Calculated properties

r2SCAN meta-GGA run on AgTi2C [Pmmn] finished: V/N = 14.0 A^3/atom
r2SCAN meta-GGA run on WNb11Ga3MnO36 [P1] finished: V/N = 11.8 A^3/atom
r2SCAN+rVV10 run on Sm3Au3Sb4 [I-43d] finished: V/N = 24.6 A^3/atom
r2SCAN+rVV10 run on Gd8O13 [P2/m] finished: V/N = 14.1 A^3/atom
r2SCAN meta-GGA run on TiRu3Al2 [P-3m1] finished: V/N = 13.6 A^3/atom
HSE06+D3 run on Pb4O3Br2 [Ccce] finished: V/N = 22.9 A^3/atom
r2SCAN meta-GGA run on Nb2Se [C2/m] finished: V/N = 20.3 A^3/atom
r2SCAN meta-GGA run on Ta7Cs4Se14 [Pm] finished: V/N = 27.3 A^3/atom
r2SCAN+rVV10 run on CrNiP2S6 [P2_1] finished: V/N = 19.0 A^3/atom
r2SCAN+rVV10 run on RuMg2Sr4O4 [I4/mmm] finished: V/N = 16.9 A^3/atom
r2SCAN+U run on TcNi4Mg13O18 [P4/nmm] finished: V/N = 9.3 A^3/atom
HSE06 hybrid DFT run on K4Mo2O9 [P1] finished: V/N = 17.9 A^3/atom
r2SCAN meta-GGA run on hexagonal HoO3H3 finished: V/N = 8.4 A^3/atom; vs measured: volume 8.63 Å³/atom (diffraction)
r2SCAN+rVV10 run on Be2BaAs2 [P-3m1] finished: V/N = 20.5 A^3/atom
r2SCAN meta-GGA run on Sc4TaC4 [C2/m] finished: V/N = 13.7 A^3/atom
rev-vdW-DF2 run on InBi4Se7 [P-3m1] finished: V/N = 28.4 A^3/atom
r2SCAN+rVV10 run on Gd3KS4F2 [P-3m1] finished: V/N = 22.4 A^3/atom
GGA-PBEsol run on Pd3Se [Cmcm] finished: V/N = 15.9 A^3/atom
r2SCAN+rVV10 run on Nb2SrSe4 [Pbcm] finished: V/N = 23.8 A^3/atom
r2SCAN+rVV10 run on Hg2GeTe2Se2 [C2] finished: V/N = 29.6 A^3/atom
r2SCAN meta-GGA run on TaHf2N3 [I4/mmm] finished: V/N = 11.3 A^3/atom
r2SCAN meta-GGA run on CsMgAs [P4/nmm] finished: V/N = 31.1 A^3/atom
BEEF-vdW run on Al7Th6CsGe2Si9 [P-6m2] finished: V/N = 22.5 A^3/atom
HSE06 hybrid DFT run on Cu2B2O5 [P-1] finished: V/N = 10.5 A^3/atom
r2SCAN meta-GGA run on AlF3 [P-1] finished: V/N = 11.0 A^3/atom; vs measured: AlF3 (R-3c): volume 10.90 Å³/atom (diffraction)
r2SCAN meta-GGA run on V8AlMg3O16 [P-4m2] finished: V/N = 10.4 A^3/atom
HSE06 hybrid DFT run on CuK2As [Cmcm] finished: V/N = 28.4 A^3/atom
r2SCAN meta-GGA run on Al4Ni14Co26PrLiB12 [R3m] finished: V/N = 9.9 A^3/atom
r2SCAN meta-GGA run on MgSeO4·3H2O [P2_13] finished: V/N = 9.6 A^3/atom
r2SCAN+rVV10 run on BeZn15 [P-6m2] finished: V/N = 13.6 A^3/atom
r2SCAN+rVV10 run on Zn5TeS6 [P4_2/mmc] finished: V/N = 20.8 A^3/atom
r2SCAN+U+rVV10 run on Al16Cu15Si4O40 [Cm] finished: V/N = 10.7 A^3/atom